First-principles data

Formula  Space group  Case  observed  Theory  Result
Ca2SeI2  R-3m  -  -  the study of doping limits (r²SCAN+rVV10, against HSE06's band edges)  n-type doping limit below the conduction-band bottom -0.79 eV; p-type doping limit above the valence-band top 0.52 eV
Ti-Ni-Zn compound Ti₂Ni₃Zn  P6₃/mmc  (112̄3) surface plane  -  r2SCAN  surface energy 2.15 J/m²
Nb-Tc-Be compound NbTcBe₄  F4̄3m  interstitial hydrogen atom  -  r2SCAN  binding energy of one added H atom -0.57 eV; volume that one added H atom takes up 2.6 Å³; change of the cell's net moment with one H atom added 0.00 μB
magnesium zinc arsenide MgZn₂As₂  P3̄m1  -  -  the study of doping limits (r²SCAN, against HSE06's band edges)  p-type doping limit above the valence-band top -0.61 eV; n-type doping limit below the conduction-band bottom 0.09 eV
Ti₂CN  R3̄m  -  -  r2SCAN  energy of formation -1.50 eV per atom
Fe-Pt compound Fe₄Pt  I4/m  (1 0 0) surface plane  -  RPA, on RPBE's structures  adsorption energy of H in the RPA -0.49 eV
zirconium osmium phosphide ZrOsP  Pnma  -  -  r2SCAN  density 11.25 g/cm³; energy above competing phases 11 meV/atom; cohesive energy 6.76 eV/atom; states at Fermi level 0.53 per eV per atom
Ba₂GeSe  Cmcm  -  -  r²SCAN+rVV10  calculated band gap 0.00 eV
lutetium bismuth telluride LuBiTe₃  R3m  -  -  HSE06 with spin-orbit coupling  excess of the least direct gap over the band gap by HSE06 with spin-orbit coupling 0.00 eV; narrowing of HSE06's band gap by spin-orbit coupling 1.34 eV
Ba₂MgB₂O₆  R3̄m  -  volume 12.38 Å³/atom (diffraction)  HSE06  volume 12.5 Å³ per atom
Co-Ru-Sn compound Co₂RuSn  Fm3̄m  (1 1 0) surface plane  -  r2SCAN  surface energy 1.47 J/m²
LaGaGe2O7  P21/c  -  -  r2SCAN  energy of formation -2.38 eV per atom